Computed values

crystal, space group, case, theory, result, measured
orthorhombic antimony selenide, Pnma, -, DFT (r2SCAN), formation energy -0.29 eV/atom, "formation enthalpy -127.6 kJ/mol, or -0.2645 eV/atom (orthorhombic, 298 K)"
Pb2V2O5(SeO3)2, P-1, -, DFT-PBEsol, volume 13.8 Å³/atom, "volume 14.04 Å³/atom (293 K, diffraction)"
bismuth copper oxyselenide, P4/nmm, -, DFT-PBE, lattice constant a 3.955 Å; lattice constant c 9.108 Å, "a = 3.93, c = 8.932 Å (293 K, neutron powder diffraction)"
herzenbergite (tin monosulfide), -, -, "PET-OMATPES (a learned potential that was trained on r²SCAN), at its own relaxed structure and not DFT's", volume 25.6 Å³/atom, volume 24.19 Å³/atom (diffraction)
LiLuF4, I41/a, -, r²SCANh, bulk modulus 95 GPa, "bulk modulus 85 GPa (scheelite, 298 K, Birch-Murnaghan fit, synchrotron powder XRD)"
B1 barium telluride, -, -, HSEsol, formation energy -2.05 eV/atom, formation enthalpy -269.6 kJ/mol
CsPbI2Br, Pnma, on the r2SCAN+rVV10 structure, evGW0, calculated band gap 3.36 eV, -
copper zinc silicon sulfide, Pmn2_1, -, revPBE, lattice constant a 7.447 Å; lattice constant b 6.528 Å; lattice constant c 6.212 Å, "a = 7.437, b = 6.4, c = 6.139 Å (single crystal, 296 K, single-crystal X-ray diffraction, on the paper's own axes)"
Ge1 In2 Na2 Se6, Cc, -, MS2, formation energy -0.72 eV/atom, -
Mn5Si3-type Y5Si3, -, -, DFT-PBE, lattice constant a 8.454 Å; lattice constant c 6.377 Å, "a = 8.41, c = 6.344 Å"
Ga2 S5 Sn2, Pna2_1, r2SCAN-optimized structure, hybrid DFT (HSE06), calculated least direct gap 2.40 eV, -
cesium manganese bromide, P6_3/mmc, -, rev-vdW-DF2, elastic constant C33 41.8 GPa; elastic constant C44 4.5 GPa; elastic constant C66 10.4 GPa, "C33 39.3 GPa (single crystal, 298 K, ultrasonic phase comparison), C44 2.9 GPa (single crystal, 298 K, ultrasonic phase comparison)"
Bi12 O20 Ti1, I23, -, rev-vdW-DF2, volume 16.2 Å³/atom, "volume 16.09 Å³/atom (293 K, diffraction)"
rock-salt lead selenide, Fm-3m, -, DFT-PBE, electronic permittivity 20.2, electronic permittivity 22.9 (298 K)
ferroelectric lithium tantalate, -, -, DFT-PBE, volume 10.8 Å³/atom, "volume 10.57 Å³/atom (293 K, diffraction)"
yttrium chloride, C2/m, -, r²SCAN+rVV10, formation energy -2.68 eV/atom, "formation enthalpy -1000 kJ/mol, or -2.5911 eV/atom (single crystal, 298 K)"